First-principles data

* GaAgSc in P-6m2: DFT-LDA volume 17.2 Å^3/atom
* TaWS₃Se in P3m1: rVV10 volume 19.9 Å^3/atom
* AuNa₃I₂ in I4/mmm: GGA-PBEsol volume 30.7 Å^3/atom
* Cu₂LaB₂C in I4/mmm: WC volume 12.2 Å^3/atom
* ordered CaCdSi₀.₇₅Ge₀.₂₅ in I4mm: r²SCAN volume 23.3 Å^3/atom
* AgHg2BSe4 in I-4: MACE-MPA-0 (machine-learned potential) volume 25.1 Å^3/atom
* NaHgSbS4 in I-4: r²SCAN volume 29.5 Å^3/atom
* MnMo₂W in F-43m: MS2 volume 14.4 Å^3/atom
* BiInTe₂ in C2/m: DFT-LDA volume 36.0 Å^3/atom
* ordered Ta₀.₅Nb₁.₅Se in P4mm, under biaxial strain of -3% in the (001) plane: HSE06+D3(BJ) volume 16.5 Å^3/atom
* Mn2AlB2 MAB phase in Cmmm: GGA-PBEsol volume 8.8 Å^3/atom; vs observed: volume 9.35 Å³/atom (diffraction)
* HfPd₂Ge₂ in I4/mmm: GGA-PBEsol volume 16.5 Å^3/atom